First-principles data

compound & symmetry & system & measured & method & remark & V/N [Å3/atom] \\
\hline
Ba$_2$HgSbBi & Cmc2$_1$, no. 36 & under biaxial strain of -1.5% in the (001) plane & - & SevenNet-l3i5 (machine-learned potential) & - & 40 \\
CrTiHf$_2$N$_4$ & Pmm2, no. 25 & - & - & DFT-PBEsol & - & 10 \\
AgHg$_2$Sb & Amm2, no. 38 & - & - & DFT (r2SCAN) & doubtful & 29 \\
MgHgZn2TeSe3 & Cm & Cm order with 67% unlike pairs & - & PET-OMAD-S+D3(BJ) (machine-learned potential) & - & 25 \\
MnNaO$_2$ & P2/c, no. 13 & +1.5% axial strain in the [001] direction & unstrained MnNaO2 (C2/m): volume = 10.70 Å³/atom (diffraction) & PET-OMat-S (machine-learned potential) & - & 11 \\
C$_2$H$_4$N$_2$Se$_2$ & P2$_1$/c, no. 14 & - & - & rVV10 & - & 14 \\
delafossite AgAlO2 & R-3m & -0.75% uniaxial strain along [11-20] & unstrained AgAlO2 (P63/mmc): volume = 11.09 Å³/atom (diffraction) & hybrid DFT (HSE06) & - & 11 \\
SnNiCu$_2$ & P4/mmm, no. 123 & -1.5% axial strain in the [110] direction & unstrained SnNiCu2 (Fm-3m): volume = 13.26 Å³/atom (diffraction) & WC & - & 13 \\
SeO$_2$ & Pmc2$_1$, no. 26 & under biaxial strain of -1.5% in the (100) plane & unstrained SeO2 (P42/mbc): volume = 14.75 Å³/atom (286 K, diffraction) & MACE-MPA-0+D3(BJ) (machine-learned potential) & - & 14 \\
MgV2TaO6 & R3 & - & - & DFT (r2SCAN) & - & 11 \\
AlLi$_2$ & Immm, no. 71 & - & - & SevenNet-l3i5 (machine-learned potential) & doubtful: it relaxed to a cell whose proportions differ from the given one's by over 8% & 16 \\
Al$_8$Ga$_4$PtNiY$_2$ & I4/mmm, no. 139 & - & - & SevenNet-l3i5 (machine-learned potential) & - & 18 \\
ordered Zn$_{0.75}$Hg$_{0.25}$Se & Pmm2, no. 25 & - & - & DFT (r2SCAN) & - & 24 \\
ordered CaSrSi$_{0.5}$Ge$_{0.5}$ & P-4m2, no. 115 & at a pressure of 3 GPa & - & SevenNet-0 (machine-learned potential) & - & 31 \\
CSe2 & P42/mnm & at 1 GPa & - & PET-OMat-S+D3(BJ) (machine-learned potential) & - & 27 \\
GaIn$_5$NAs$_5$ & Cm, no. 8 & at a pressure of 2 GPa & - & DFT (r2SCAN) & - & 24 \\
Ni$_4$Se & P-42$_1$c, no. 114 & - & - & DFT-PBEsol & - & 12 \\
B-Ta$_2$O$_5$ & C2/c, no. 15 & under biaxial strain of +1% in the (100) plane & unstrained Ta2O5 (Pmmm): volume = 12.73 Å³/atom (diffraction) & DFT-PBEsol & - & 12 \\
Sc3SnO & Pm-3m & - & - & DFT (LDA) & - & 16 \\
ScMnPt2 & P4/mmm & - & - & WC & - & 15 \\
Al$_6$Cu$_3$Ru & P3m1, no. 156 & - & - & DFT-PBEsol & - & 15 \\
BaMoPO6 & P-31c, No. 163 & - & - & DFT-PBEsol & - & 14 \\
BiP & R3m, no. 160 & at a pressure of 0.5 GPa & - & DFT (r2SCAN) & - & 26 \\
Si$_5$C$_3$ & P-4m2, no. 115 & at a pressure of 3 GPa & - & DFT-PBEsol & - & 12 \\